Simulation summary

Task: estimate the DFT (PBEsol) result for CsCuCoS<sub>2</sub> [I-4m2] (+4.5% [001] uniaxial strain).
Answer: total magnetic moment per atom 0.5 μ_B/atom

Q: What does DFT (PBEsol) give for Sr2Cu3O5 [Cmmm]?
A: The electronic density of states near the Fermi level (within about 0.2 eV) is 0.318 states/eV per atom.

Task: estimate the evGW@r²SCAN result for Cs2SnF6 [Fm-3m].
Answer: calculated band gap 11.4 eV

Q: What does SOGGA give for Ta4FeP [P4/mcc] (-2.4% biaxial strain in the (001) plane)?
A: The electronic density of states near the Fermi level (within about 0.4 eV) is 0.834 states/eV per atom.

Q: What does HSE06 hybrid DFT give for MoNi3 [Pmmn]?
A: The average volume per atom is 11 Å³/atom.
In experiments on MoNi3 (Pmmn), the volume is 11.90 Å³/atom (diffraction).

Task: estimate the DFT-LDA result for W<sub>2</sub>GeSi<sub>3</sub> [Cm].
Answer: electronic density of states near the Fermi level (within about 0.2 eV) 0.116 states/eV per atom

Task: estimate the r2SCAN meta-GGA result for MgCd<sub>3</sub>Se<sub>4</sub> [P2<sub>1</sub>/m].
Answer: mean Se-site bond distance (CN = 6) 2.821 Å

Q: What does SevenNet-l3i5 (machine-learned potential) give for ScRhGa [Pnma]?
A: The formation enthalpy is -0.9 eV/atom.

Q: What does HSE06 hybrid DFT give for Ru<sub>5</sub>Pt<sub>4</sub>Mn [P4/mmm] (constrained to the Fe<sub>5</sub>Pt<sub>4</sub>Mn lattice)?
A: The calculated band gap is 0.0 eV.

Q: What does r2SCAN meta-GGA give for W<sub>4</sub>NbMo<sub>5</sub> [P4/mmm] (constrained to the Ta<sub>4</sub>NbMo<sub>5</sub> lattice)?
A: The average nearest-neighbor distance ⟨d<sub>NN</sub>⟩ is 2.777 Å and the mean W-site bond distance (CN = 8) is 2.779 Å.

Q: What does r2SCAN meta-GGA give for Pt<sub>4</sub>Ag<sub>3</sub>Sn [I4/mmm] ((110)-plane biaxial strain: +1.2%)?
A: The optical reflectance for 589 nm light is 57.64 %, the refractive index n (λ = 589 nm) is 2.480, the imaginary refractive index (589 nm) is 3.363, the refractive index n (λ = 193 nm) is 1.480 and the imaginary refractive index (193 nm) is 1.674.

Task: estimate the rSCAN result for Au<sub>2</sub>GeSe<sub>3</sub> [Imm2].
Answer: electronic density of states near the Fermi level (within about 0.2 eV) 0.261 states/eV per atom

Task: estimate the r2SCAN meta-GGA result for Mo<sub>16</sub>AgAu [C2/m] (constrained to the Ta<sub>16</sub>AgAu lattice).
Answer: mean Mo-site bond distance (CN = 14) 3.041 Å

Task: estimate the DFT (PBEsol) result for Rb<sub>5</sub>CuBiAs [R3m].
Answer: electron effective mass 0.15 m₀

Q: What does MS2 give for Cu<sub>2</sub>BiScSe<sub>4</sub> [I-42m]?
A: The average volume per atom is 26 Å³/atom.

Q: What does r²SCAN+SOC give for Ca<sub>2</sub>Ag<sub>8</sub>BiSb [P-4m2] (remark: doubtful: it includes the strain energy of another functional's geometry)?
A: The formation enthalpy is -0.2 eV/atom.